Calculated properties

Within DFT-PBEsol, TiTaZrAl5 (P4/mmm) is found to have a volume of 16.5 Å^3/atom.
Within r2SCAN+SOC, MnReIr10 (C2/m) is found to have a net magnetization of 0.24 μB per atom.
As2Se3 (arsenic triselenide) (P-3m1) (+1.6% biaxial strain in the (0001) plane) was studied in SevenNet-l3i5+D3(BJ) (machine-learned potential), where its volume equals 23.5 Å^3/atom. As measured, unstrained As2Se3 (P21/c) has a volume of 25.62 Å³/atom (diffraction).
Within MACE-MPA-0 (machine-learned potential), BaCaAg2Sn2 (Imm2) is found to have a volume of 28.2 Å^3/atom.
Ba2RuAlO6 (Fm-3m) (+3% shear strain between [110] and [001]) was studied in DFT-r2SCAN (remark: not the ground state; without LO-TO splitting), where its highest-frequency Γ mode without LO–TO splitting equals 724 cm⁻¹.
Within DFT-r2SCAN, HfTaAl4 (F-43m) (on the lattice of HfZrAl4) is found to have an electronic density of states near the Fermi level (within about 0.2 eV) of 0.466 states/eV per atom, an intraband plasma frequency ωp (isotropic average) of 4.147 eV and a mean ρ0 × λ over crystal directions of 16.66 10⁻¹⁶ Ω m².
Within DFT-r2SCAN, Na3TaSe4 (I-42m) (at 1.5 GPa) is found to have a volume of 30.2 Å^3/atom.
Within PBEsol on HSE06 bands + spin-orbit coupling, InGaZnO4 (R3m) (-2% biaxial strain in the (0001) plane) is found to have a one-third of the trace of the electron mobility tensor at room temperature of 331.9 cm²/Vs, an average electron mobility in the strained plane at room temperature of 344.3 cm²/Vs and a 300 K electron mobility, perpendicular to the plane of strain of 307.1 cm²/Vs. As measured, InGaZnO4 (amorphous) has an electron mobility of 15 cm²/(V s) (Hall mobility, high-quality film, as deposited, 3-5e19 carriers per cm3).
Within MGGAC, BaLaNiO4 (I4mm) is found to have a calculated energy band gap of 0.00 eV.
Si2GeP4 (Imma) was studied in HISS, where its electronic density of states near the Fermi level (within about 0.4 eV) equals 0.230 states/eV per atom, its largest normal-mode wavenumber at the simulation cell's Brillouin-zone center equals 475.0 cm⁻¹ and its enthalpy of mixing ΔH_mix from the Fd-3m end members Ge3P4 and Si3P4 equals 38.51 meV/atom.
Pb2MgSSe2 (Imm2) was studied in HISS, where its calculated smallest direct gap equals 1.870 eV and its hole effective mass mh* harmonically averaged over directions equals 0.219 mₑ.
Within DD-PBE0, CsNaS (P-6m2) is found to have a calculated energy band gap of 3.59 eV.
TaHfWMo (F-43m) was studied in PET-OMat-S (machine-learned potential), where its lowest ω_opt(Γ) (< 0 if imaginary) equals 133.9 cm⁻¹.
Y2PtCu (Fm-3m) was studied in PET-OMAD-S (machine-learned potential), where its B0 equals 99 GPa.
Within DFT-PBEsol, ScHfCuZn (P4mm) is found to have a volume of 17.0 Å^3/atom.
AuCu2AsTe4 (I-42m) was studied in DFT-HSE06, where its electronic density of states near the Fermi level (within about 0.2 eV) equals 0.069 states/eV per atom.
Within DFT-PBEsol, ScHOSe (P21/m) (remark: without LO-TO splitting) is found to have a highest-frequency Γ mode without LO–TO splitting of 3400 cm⁻¹.
ZrNbWPd (Immm) was studied in DFT-r2SCAN, where its lattice parameter along the a axis equals 3.411 Å, its lattice parameter b equals 4.520 Å, its lattice constant c equals 18.00 Å, its ρ_calc equals 11.35 g cm⁻³, its avg. NN distance rNN equals 2.800 Å and its shortest center-to-vertex distance in the Pd coordination polyhedron equals 2.786 Å.
Within PET-MAD-S 1.6 (machine-learned potential), CaHg4S3Te2 (R3m) (remark: without LO-TO splitting) is found to have a highest-frequency Γ mode without LO–TO splitting of 268 cm⁻¹.
Within DFT-PBEsol, Au3Cu (Pm-3m) (+2.4% shear strain between [110] and [001]) (remark: without LO-TO splitting) is found to have a highest-frequency Γ mode without LO–TO splitting of 171 cm⁻¹.
Ti2CSb (P63/mmc) was studied in DFT (LDA), where its formation energy from the elements equals -0.79 eV per atom.
GaAlP2 (R-3m) was studied in DFT-r2SCAN (remark: without LO-TO splitting), where its highest-frequency Γ mode without LO–TO splitting equals 469 cm⁻¹.
Within PBEsol+DMFT, Sr2ScRuO6 (Fm-3m) (on the lattice of Ba2ScRuO6) is found to have a largest long-lived d-shell local moment in the paramagnetic state of 2.357 μB and a largest instantaneous d-shell moment m_inst of 2.670 μB.
MoNi4 (R-3m) was studied in DFT-r2SCAN, where its lowest ω_opt(Γ) (< 0 if imaginary) equals 83.97 cm⁻¹.
Within MS0, Sn4SiGe3 (R3m) is found to have an electronic density of states near the Fermi level (within about 0.2 eV) of 0.099 states/eV per atom.
Within DFT-r2SCAN, Pb2CdS3 (Immm) (+4.5% biaxial strain in the (001) plane, other dimensions held) is found to have a lowest ω_opt(Γ) (< 0 if imaginary) of -92.67 cm⁻¹, a mean electronic dielectric constant ε∞ of 10.96 and a directionally averaged long-wavelength refractive index of 3.311.
Within DFT-r2SCAN, KPN2 (Fd-3m) (remark: doubtful) is found to have a hole effective mass mh* harmonically averaged over directions of 0.706 mₑ.
Within r2SCAN+SOC, Ti6AlSb2 (P-62m) is found to have an electronic density of states near the Fermi level (within about 0.2 eV) of 0.430 states/eV per atom.
Ba5Ga (P4/mmm) was studied in r2SCAN+SOC, where its volume equals 54.7 Å^3/atom.
Within EAM (force field), NiCu2Pt (P4/mmm) is found to have a second-order elastic constant C44 of 87.38 GPa, a Voigt-Reuss-Hill Poisson ratio ν_VRH of 0.352, an aggregate compressional wave velocity VP of 4.375 km/s, a S-wave velocity of the polycrystalline material of 2.088 km/s and a Debye temperature derived from elastic moduli of 308.1 K.
In2SSe2 (Cm) was studied in DFT-PBEsol (remark: without LO-TO splitting), where its highest-frequency Γ mode without LO–TO splitting equals 287 cm⁻¹.
B2In2PAs3 (Cm) was studied in DFT-PBEsol, where its volume equals 19.6 Å^3/atom.